{"compound": "scandium(III) sulfide", "space_group": "P2₁/m", "method": "HSE06", "theoretical smallest direct gap [eV]": 2.421, "measured": "Sc2S3 (Fddd): band gap 2.78 eV"}
{"compound": "nitrogen", "space_group": "P6₃/mmc", "system": "+1.5% uniaxial deformation along [112̄0]", "method": "HSE06+D3", "theoretical smallest direct gap [eV]": 9.319, "energy relative to the unstrained cell [meV/atom]": -0.078, "uniaxial stress, positive in tension [GPa]": 0.070, "measured": "N2 (Pa-3): optical gap 8.5 eV (film, 6 K, VUV absorption)"}
{"compound": "CsZnP", "space_group": "P6̄m2", "method": "MACE-MPA-0+D3(BJ) (machine-learned potential)", "volume [Å³/atom]": 28.2}
{"compound": "Cd4SO3", "space_group": "P-43m", "method": "PBEsol", "transverse speed of sound in a polycrystal [km/s]": 1.561, "elastic Debye temperature [K]": 201.0}